First-principles data

PBE predicts that the (112̄0) surface of hexagonal NiMnGe in P6₃/mmc (6.1-Å-thick slab) has a work function of 4.7 eV. PBE+D3(BJ) predicts that a (111) surface slab of InAg₃ (roughly 10 Å in thickness, outermost Ag sites occupied by Cd) has a work function of 3.9 eV. r²SCAN+rVV10 gives a 2D slab of tantalum(IV) telluride (TaTe₂) in R3̄m (3-layer stack) a work function of 4.5 eV. RPBE predicts that a 2D slab of hafnium(IV) telluride (HfTe₂) in P3̄m1 (1-layer slab) has a work function of 4.6 eV. optB88-vdW gives the (001) surface of FeB in Pnma (7.9 Å film) a work function of 4.8 eV. When FeB (Pnma) is measured, the work function is 3.6 eV. PBEsol predicts that the (11-20) surface of TiHfCN in R3m (4.7 Å film) has a work function of 3.6 eV. PBEsol predicts that the (101̄0) surface of AlNbTiC in P3̄m1 (13.3-Å-thick slab) has a work function of 3.9 eV. LDA predicts that a 2D slab of iron monoselenide (FeSe) in P4/nmm (2-layer stack) (remark: doubtful) has a work function of 4.6 eV. In the lab, FeSe (P4/nmm) shows a work function of 5.05 eV (on the (001) face, by laser photoemission, on a cleaved crystal).